DFT results

Crystal  Symmetry  experiment  Functional  Remark  Bulk modulus [GPa]
HfTiO4  Cmmm  HfTiO4 (columbite-type (alpha-PbO2), disordered cations, Pbcn): bulk modulus = 147 GPa (ceramic, 300 K, high-pressure x-ray diffraction)  BEEF-vdW  -  208
Hf3 S7 Se1 Sn1  P3m1  -  rev-vdW-DF2  -  37
Au3 Ca2 P1  R-3m  -  PET-OMat-S (machine-learned potential)  -  81
Au1 Na1 Se2  C2/m  -  MACE-MPA-0 (machine-learned potential)  -  31
Al3 As5 B1 In1  R3m  -  GGA-PBEsol  -  73
In1 Pb3 Pd2  Fmm2  -  r2SCAN meta-GGA  -  75
Sr3As2  P-3m1  -  r2SCAN meta-GGA  doubtful: it relaxed to a cell whose proportions differ from the given one's by over 8%  27
Zr2Rh4FeNi  Cmmm  -  MACE-MPA-0 (machine-learned potential)  -  186
Pb5 S5 Se1 Sn1  Pm  -  PET-MAD-S 1.6 (machine-learned potential)  -  39
CoTaNbSb3  I212121  -  PET-OMat-S (machine-learned potential)  -  122
Co4 Mn1 Pt1  Cmmm  -  PET-OMat-S (machine-learned potential)  -  169
Ca1 Mn2 N1 P1  Cmcm  -  MACE-MPA-0 (machine-learned potential)  -  124
B4 Cr1 V1  Pmma  -  MACE-MPA-0 (machine-learned potential)  -  280
C4 Mo1 Si2 Ta1  P3m1  -  PET-OMat-S (machine-learned potential)  -  199
Sr3Mg2Ag2P4  P-3m1  -  GGA-PBEsol  -  61
Ge1 In1 Li1 S4  I-4  -  PET-OMAD-S+D3(BJ) (machine-learned potential)  -  33